DFT results

Co$_5$NiCu (I4mm, #107) | EAM (force field) | bulk modulus: 168 GPa
Fe$_2$Sb$_3$ (R-3c, #167) | rVV10 (remark: doubtful) | bulk modulus: 92 GPa
LiVPtHg (F-43m, #216) | HSE | bulk modulus: 147 GPa
MgCdZn$_4$S$_6$ (P3m1, #156) | GGA-PBEsol | bulk modulus: 70 GPa
Heusler ScPt$_2$Al | r²SCAN | bulk modulus: 173 GPa
Sc$_2$BiSbO$_6$ (R3, #146) | GGA-PBEsol | bulk modulus: 67 GPa
Mo5Cr (C2/m) | MACE-MPA-0 (machine-learned potential) | bulk modulus: 294 GPa
Na$_4$Co$_7$O$_{16}$ (P2$_1$, #4) | GGA-PBEsol | bulk modulus: 116 GPa
Ni2AuAgIn4 (P2/m) | r²SCAN | bulk modulus: 89 GPa
UPTe (P4/nmm, #129) | GGA-PBEsol | bulk modulus: 87 GPa
AlB2-type chromium diboride | HSE | bulk modulus: 227 GPa; vs experimental value: bulk modulus 228 GPa
4H-carborundum | HSE | bulk modulus: 233 GPa; vs experimental value: bulk modulus 220 GPa (4H, 300 K, adiabatic, from measured elastic constants)
WCu$_5$ (Amm2, #38) | PET-OMat-S (machine-learned potential) | bulk modulus: 160 GPa
Ag$_3$Cu$_3$Sn$_2$ (Pmmm, #47) | PET-OMat-S (machine-learned potential) | bulk modulus: 86 GPa
TaNbSe$_5$ (P4/nmm, #129) | GGA-PBEsol | bulk modulus: 47 GPa
MnCo$_2$ (Fd-3m, #227), on the lattice of TiCo2 | GGA-PBEsol | bulk modulus: 178 GPa
Ne (Fm-3m) | HSE06+D3 | bulk modulus: 5 GPa; vs experimental value: Ne (fcc, Fm-3m): bulk modulus 1.1 GPa (0 K)
ordered Ta$_{0.5}$Nb$_{0.5}$S$_{0.5}$Se$_{1.5}$ (P-3m1, #164), at 8 GPa | rVV10 | bulk modulus: 97 GPa
Ba4Pd (Pm-3m) | r²SCAN | bulk modulus: 15 GPa
MnCoGe (I4mm, #107) | GGA-PBEsol (remark: doubtful) | bulk modulus: 164 GPa
LuGaO3 (Pm-3m) | vdW-DF-C09 | bulk modulus: 198 GPa
Cd$_5$Be$_3$Se$_6$Te$_2$ (R3m, #160) | PET-MAD-S 1.6 (machine-learned potential) | bulk modulus: 49 GPa
Zr$_2$MoGe$_2$ (P4/mbm, #127) | PET-OMAD-S (machine-learned potential) | bulk modulus: 155 GPa
Ti$_2$Co$_3$Zn (R-3m, #166) | BEEF-vdW | bulk modulus: 173 GPa